## Al₂MgGeN₄ (I-42m, tetragonal)
DD-r2SCANH results
calculated Eg (direct): 5.515 eV

## zinc-blende InN, external pressure of 10 GPa
HSE06 results
cell volume per atom: 14.6 Å³ per atom
observed: InN (P63mc) at ambient pressure: volume = 15.39 Å³/atom (diffraction)